At the PBEsol level, MgZr2O5(001) (Cmcm, orthorhombic) (film thickness 10.4 Å) shows a surface energy of 1.63 J/m2.

According to vdW-DF, a 2D slab of monoclinic CrCl3 (2-layer slab) has a cleavage energy of 0.30 J/m2.

At the r2SCAN level, NaAgF2 (P4/mmm, tetragonal) (remark: doubtful: it includes the strain energy of another functional's geometry) shows an energy of mixing from AgF and NaF in the Fm-3m structure of 34.85 meV/atom.

According to SevenNet-l3i5 (machine-learned potential), Ta3VZr4C4N4 (P3m1, trigonal) has a bulk modulus of 259 GPa.

According to PBE, Al3AsSb2 (P3m1, trigonal) has a lattice constant a of 4.278 Å and a lattice constant c of 21.16 Å.

According to r2SCAN, neutral antisite Nb on the Ta sublattice (Nb_Ta) in TaNb3N4 (Pmm2, orthorhombic) (periodic cell with 32 atoms) has a density of states within about 0.4 eV of the Fermi level of 0.183 states/eV per atom.

According to PBE, the (110) surface of zinc-blende ScN (F-43m) (10.3 Å film) has an electron affinity of 2.08 eV.

According to PBE, Pd2InSb(100) (Pmn2_1, orthorhombic) (film thickness 7.9 Å) (remark: doubtful: it includes the strain energy of another functional's geometry) has a surface energy of 0.93 J/m2.

According to HSE06@PBE, Cd2MgSe3(100) (I-4m2, tetragonal) (film thickness 10.7 Å) has a calculated smallest direct gap of 2.455 eV.

At the SCAN level, Ga3AsSb2(100) (I-4m2, tetragonal) (film thickness 8.5 Å) shows an ionization potential of 4.67 eV.

At the PBEsol level, Hf2CoPt3Si4 (Cm, monoclinic) shows a volume of 15.0 Å³/atom.

According to LDA, a 2D slab of CuSe (P4/nmm, tetragonal) (1L) has a calculated band gap of 0.00 eV.

According to WC, RhCo(10-10) (P6_3/mmc, hexagonal) (film thickness 6.8 Å) (remark: doubtful: it includes the strain energy of another functional's geometry) has a surface energy of 2.45 J/m2.

According to PBEsol, FeB-type YNi (Pnma) has a volume of 19.4 Å³/atom. In experiments on it, the volume is 20.34 Å³/atom (diffraction).

According to rev-vdW-DF2, substitutional La on the Ti site (La_Ti) in 1T-TiSe2 (P-3m1, trigonal) (1 out of 9) has a density of states within about 0.4 eV of the Fermi level of 0.339 states/eV per atom.

According to PBE, P substituting for Ge in Sn2Si5Ge (P3m1) (1 in 4) has a lattice constant a of 4.095 Å, a lattice constant c of 13.37 Å, a mean distance from the doped site to its 4 nearest neighbours of 2.421 Å and a change in volume per atom of -0.790 %.

At the SevenNet-l3i5 (machine-learned potential) level, neutral H at an interstitial site (H_i) in α-LiGaO2 (vs. pure elements, 28 atoms/cell) shows a formation energy of 1.56 eV.

At the r2SCAN level, BaPbS2 (P2_1/c, monoclinic) shows a formation energy of -1.56 eV/atom.

According to LDA, the (100) surface of tetragonal SrTiO3 (I4/mcm) (8.2 Å film) has a calculated band gap of 2.52 eV. When bulk SrTiO3 (perovskite, I4/mcm) is measured, the band gap is 3.22 eV (single crystal, 8 K, photoluminescence).

According to PBE, W2Si3C5 (P3m1) has a density of states within about 0.4 eV of the Fermi level of 0.358 states/eV per atom.

According to PBE, Be(11-20) (P6_3/mmc, hexagonal) (film thickness 13.6 Å) has a mean distance to the nearest neighbour of 2.183 Å, a distance between the film's outermost nuclei of 12.27 Å and a shortest distance between two atoms of 2.157 Å.

At the PBEsol level, ScInGaAlS6 (R3, rhombohedral) (remark: doubtful: it includes the strain energy of another functional's geometry) shows an energy of mixing from In2GaAlS6 and Sc2GaAlS6 in the R3 structure of -1.660 meV/atom.

According to PBE, a neutral O vacancy (next to 2 Zr) in Ba2ZrSnO6 (P4/mmm) (30-atom cell, from the pure elements) has a formation energy of 6.54 eV.

According to PBE+D3(BJ), a sheet of CuBr2 (C2/m) (4 layers) has a work function of 5.94 eV.